Calculated properties

We ran PBEsol on RbAuCl4 [C2/c] and found that its lattice constant a is 12.310 Å, its lattice constant b is 5.853 Å, its lattice constant c is 9.915 Å and its cell angle β is 101.38 degrees. In the lab, RbAuCl4 (C2/c) shows b = 5.902 Å (crystal structure determination, on the paper's own axes).
We ran BLYP on GaBa$_2$Se$_4$ [P2$_1$/c, no. 14] and found that its lattice constant a is 13.631 Å, its lattice constant b is 6.652 Å, its lattice constant c is 21.753 Å and its cell angle β is 104.83 degrees. Experimentally, GaBa2Se4 (P21/c) has a = 13.239, b = 6.431, c = 20.643 Å (single crystal, single-crystal X-ray diffraction, on the paper's own axes).